| Compound | Space group | Case | experiment | Functional | Remark | Result |
|---|---|---|---|---|---|---|
| Y2Cu7Al | P-4m2 | neutral Cu vacancy (site 2 of 5), 40-atom cell | - | SOGGA11 | - | DOS near E<sub>F</sub> (about ±0.4 eV) 0.529 states/eV per atom |
| Cu<sub>9</sub>ZnGa<sub>2</sub> | No. 123 | Cu<sub>Ga</sub> (q = 0), calculated in a cell of 48 atoms | - | HSE06 | - | DOS near E<sub>F</sub> (about ±0.4 eV) 0.225 states/eV per atom |
| Au<sub>12</sub>Cu<sub>3</sub>Zn | No. 123 | - | - | r²SCAN+SOC | - | DOS near E<sub>F</sub> (about ±0.4 eV) 0.288 states/eV per atom |
| FeCoAl | No. 156 | Fe<sub>Co</sub> (q = 0) (8-fold site), calculated in a cell of 36 atoms | - | r2SCAN | doubtful: a reported test of magnetic order or of stability may not show what is said of it | DOS near E<sub>F</sub> (about ±0.4 eV) 0.560 states/eV per atom; spin polarization near the Fermi level -34.07 %; total spin magnetic moment of the cell 41.87 μ_B |
| CrPt<sub>2</sub>Ni | No. 119 | Au<sub>Ni</sub>, 1/8 substitution | - | r2SCAN | - | DOS near E<sub>F</sub> (about ±0.4 eV) 0.993 states/eV per atom; spin polarization near the Fermi level -14.52 %; total spin magnetic moment of the cell 4.197 μ_B; largest local magnetic moment (spin contribution) 3.112 μ_B |
| Y8IrSi15 | P-6m2 | - | - | optB88-vdW | - | DOS near E<sub>F</sub> (about ±0.4 eV) 0.404 states/eV per atom |
| MgTi<sub>2</sub>Pd<sub>4</sub>Zn | No. 166 | Pd<sub>Mg</sub> (q = 0), calculated in a cell of 32 atoms | - | r2SCAN | - | DOS near E<sub>F</sub> (about ±0.4 eV) 0.789 states/eV per atom |
| Co2FeSi | Pm-3m | - | Co2FeSi (L2_1 full Heusler, Fm-3m): ordered moment = 2.6 μB (for Fe, 300 K, XMCD at L2) | MS-PBEl | - | DOS near E<sub>F</sub> (about ±0.4 eV) 0.470 states/eV per atom; spin polarization near the Fermi level -33.51 %; largest local magnetic moment (spin contribution) 3.087 μ_B |
| AgCu2GaS4 | I-42m | P substituting for S, 1 in 16 | - | r2SCAN | - | DOS near E<sub>F</sub> (about ±0.4 eV) 0.581 states/eV per atom |
| IrCo<sub>6</sub> | No. 187 | Mn<sub>Ir</sub>, with 25% manganese | - | PBEsol | doubtful | DOS near E<sub>F</sub> (about ±0.4 eV) 1.107 states/eV per atom; spin polarization near the Fermi level -24.28 %; total spin magnetic moment of the cell 36.7 μ_B; largest local magnetic moment (spin contribution) 1.669 μ_B |
| Ge2SiC | R3m | - | - | PBEsol | - | DOS near E<sub>F</sub> (about ±0.4 eV) 0.169 states/eV per atom |
| MgPd<sub>4</sub>Sn<sub>2</sub> | No. 166 | Pt<sub>Pd</sub> (5-fold site), 1/16 substitution | - | v2-sregTM | - | DOS near E<sub>F</sub> (about ±0.4 eV) 0.468 states/eV per atom |
| LaSc<sub>2</sub>In<sub>3</sub> | No. 123 | - | - | v2-sregTM | - | DOS near E<sub>F</sub> (about ±0.4 eV) 0.712 states/eV per atom |
| La7Bi2SbN2 | I4/mmm | neutral O interstitial, 24-atom cell | - | PBEsol | - | DOS near E<sub>F</sub> (about ±0.4 eV) 0.668 states/eV per atom |
| Sn<sub>3</sub>Ge<sub>3</sub>Si<sub>8</sub> | No. 1 | Sn<sub>i</sub> (q = 0), calculated in a cell of 42 atoms | - | PBEsol | - | DOS near E<sub>F</sub> (about ±0.4 eV) 0.139 states/eV per atom |
| IrSn | P-3m1 | Cd substituting for Sn, 1 in 18 | - | HSE06 | - | DOS near E<sub>F</sub> (about ±0.4 eV) 0.298 states/eV per atom |
| Ti2Nb4Ni9 | Cm | - | - | HSE06 | - | DOS near E<sub>F</sub> (about ±0.4 eV) 0.618 states/eV per atom |
| Rh6In3B2Sn2 | P-62m | neutral Sn-on-In antisite, 26-atom cell | - | r²SCAN+SOC | - | DOS near E<sub>F</sub> (about ±0.4 eV) 0.305 states/eV per atom |
| HfTaSeS3 | Pm | - | - | BEEF-vdW | - | DOS near E<sub>F</sub> (about ±0.4 eV) 0.376 states/eV per atom |
| Ni<sub>3</sub>Au<sub>4</sub> | No. 139 | Ga<sub>Au</sub> (13-fold site), 1/20 substitution | - | r2SCAN | - | DOS near E<sub>F</sub> (about ±0.4 eV) 0.879 states/eV per atom; total spin magnetic moment of the cell 4.728 μ_B; largest local magnetic moment (spin contribution) 0.685 μ_B |
| Sr<sub>2</sub>NiAuAl<sub>4</sub> | No. 6 | - | - | MS1 | - | DOS near E<sub>F</sub> (about ±0.4 eV) 0.443 states/eV per atom |
| Ti<sub>3</sub>Nb<sub>2</sub>Ru<sub>6</sub>Al | No. 25 | Al<sub>Nb</sub> (q = 0) (site 2 of 2), calculated in a cell of 24 atoms | - | r2SCAN | - | DOS near E<sub>F</sub> (about ±0.4 eV) 0.235 states/eV per atom |
| Ca<sub>2</sub>MnPd<sub>3</sub>As<sub>4</sub> | No. 115 | - | - | PBEsol | - | DOS near E<sub>F</sub> (about ±0.4 eV) 0.421 states/eV per atom; spin polarization near the Fermi level 4.25 %; largest local magnetic moment (spin contribution) 3.426 μ_B |
| ordered PtSe<sub>1.8</sub>Te<sub>0.2</sub> | No. 1 | - | - | r²SCAN-L | - | DOS near E<sub>F</sub> (about ±0.4 eV) 0.268 states/eV per atom |